DFT results

- CdInPS (R3m): r2SCAN max. principal κ_L (300 K, BTE, r2SCAN) 18.90 W/mK, r2SCAN gain in phonon thermal conductivity at 300 K with all elements monoisotopic 3.32 %
- Mg2CdZn2Te5 (C2), temperature: 300: r2SCAN max. principal κ_L (300 K, BTE, r2SCAN) 6.66 W/mK, direction-averaged phonon thermal conductivity of the isotopically pure crystal at 300 K from the Boltzmann transport equation with r2SCAN 6.51 W/mK, four-phonon contribution to the total scattering rate of heat-carrying phonons at 300 K (BTE, r2SCAN) 16.2 %, mean free path above which phonons carry half of the heat at 300 K (Boltzmann transport, r²SCAN) 204.9 nm, κ_lat along the a axis at 300 K from the phonon Boltzmann equation in r2SCAN 6.34 W/mK, lattice thermal cond. κ_latt ∥ b (T = 300 K, r2SCAN, Boltzmann eq.) 6.20 W/mK
- Ba3In4O9 (R32), wavelength: 589: HSE06 with independent particles, at 589 nm sub-direct-gap refractive index at 589 nm calculated with the HSE06 hybrid functional 2.001, refractive-index anisotropy Δn at 589 nm from the HSE06 electronic structure (when below the direct energy gap) 0.051
- Ca3HgO4 (Pmmn): HSE06 V/N 16 Å³/atom
- tetragonal spinel Cu2GeO4: r2SCAN+U bulk modulus K 122 GPa
- Cu8SiS6 (Pmn21): DD-RSH-CAM with spin-orbit coupling calculated bandgap energy 2.3 eV [lab value: Cu8SiS6 (phase matching PDF 00-039-1198, Pmn21): band gap 1.84 eV (film, photoluminescence)]
- CaBi4O9 (Cmc2_1): HSE06 calculated minimum direct band gap 1.20 eV, calculated E_g^SOC 1.19 eV
- Hf2Pt3Zn (P4mm): r2SCAN bulk modulus K 184 GPa
- TbZnPO (P4/nmm): full matrix elements in PBEsol, on HSE06's bands electron mobility calculated with full electron–phonon matrix elements 73 cm2/V·s
- NaTaO3 (C2/m): r2SCAN+U magnetization M 0.0 Bohr magnetons per atom
- CaBi2Ta2O9 (I4/mmm), (105) facet: r2SCAN surface energy γ 0.9 J m-2
- Sc4TaN5 (Immm): r2SCAN formation energy from the elements -2.0 eV/atom
- Sc3MnNi8 (R3m): phonons alone in PBEsol, with the spins held in order, at 300 K phonon-limited electron mean free path at 300 K 5.8 nm, phonon contribution to the electrical resistivity at 300 K 31.39 μΩ cm
- AgScS2 (R3m): HSE06 frequency of the highest optical mode at Γ calculated with the HSE06 hybrid functional, neglecting LO–TO splitting 368 cm^-1, Raman scattering efficiency of the strongest peak above 50 cm⁻¹ (HSE06) 431.8 10⁻⁹ per cm and steradian, total Raman scattering efficiency above 50 cm⁻¹ (HSE06, LO modes excluded) 858.0 10⁻⁹ per cm and steradian, integrated intensity of the strongest Raman mode normalized to the total spectral area, calculated with HSE06 50 %, position of the strongest Raman peak (HSE06) 199 cm^-1
- MgZn4Te5 (I-4): HSE06 magnetization M 0.0 Bohr magnetons per atom
- Sr7TiN6 (Pbcn): HSE06 calculated bandgap energy 2.4 eV
- orthorhombic LaFeO3 (Pnma): r2SCAN+U shear modulus G 85 GPa, E-modulus 219 GPa [lab value: Young's modulus 213 GPa (ceramic)]
- Ba3CeS7 (Imm2): strained cells' levels (r2SCAN, without spin-orbit coupling) deformation potential constant E_1 for electrons 0.6 eV
- LiFeP (P4/nmm): rev-vdW-DF2 formation energy from the elements -0.7 eV/atom
- orthorhombic Ag8SiS6: r2SCAN formation energy from the elements -0.3 eV/atom
- TiNbO4 (Cmmm): r2SCAN, for the best-conducting or the mean polarisation energy of the lowest-lying plasmon mode for the most conducting or the mean polarization 1.67 eV
- MgCdBe2Se4 (I-42m): HSE06 calculated minimum direct band gap 3.21 eV
- c-Hf3N4: r2SCAN r2SCAN four-phonon scattering fraction for heat-carrying modes at 300 K 4.84 %
- double perovskite Ca2MgWO6, (010) facet: r2SCAN+rVV10 surface energy γ 1.4 J m-2
- Zr3V4Fe2 (P-1): r2SCAN max. atomic moment 2.33 μB, net magnetization 0.02 T, magnitude of the spin polarisation of the Fermi-level density of states 33 %
- BiO2 (C2/c): HSE06 calculated minimum direct band gap 2.35 eV, calculated E_g^SOC 2.22 eV, mass density 8.95 g cm⁻³ [lab value: band gap 2.0 eV (powder)]
- Nb3Mo13 (R-3m), (0001) facet: r2SCAN surface energy γ 3.2 J m-2
- Ca2V3O8 (C2/m): r2SCAN+U (remark: without scattering by spins) lattice thermal conductivity along the a axis at 300 K from the Boltzmann transport equation with r2SCAN+U 5.49 W/mK, lattice thermal conductivity along the b axis at 300 K (BTE, r2SCAN+U) 5.52 W/mK, c-axis lattice thermal conductivity at 300 K from the Boltzmann transport equation with r2SCAN+U 6.23 W/mK, largest eigenvalue of κ_lat (r2SCAN+U, phonon BTE, T = 300 K) 6.37 W/mK, directionally averaged isotopically pure lattice thermal conductivity κ_lat at 300 K from the Boltzmann transport equation with r²SCAN+U 5.80 W/mK
- As2TeSe2 (C2/m): r2SCAN+rVV10 calculated bandgap energy 0.7 eV [lab value: As2TeSe2 (amorphous): optical gap 1.01 eV (optical absorption edge)]
- Al2SeO6 (P4_2/mnm), temperature: 300: r2SCAN lattice thermal conductivity κ_L in the c direction at 300 K from the phonon BTE with the r2SCAN functional 42.42 W/mK
- La2Pd4Cu3 (Cmce), (131) surface: r2SCAN surface energy γ 1.2 J m-2
- LaCoSi3 (I4mm): r2SCAN electron-phonon resistivity at 300 K 28 μΩ cm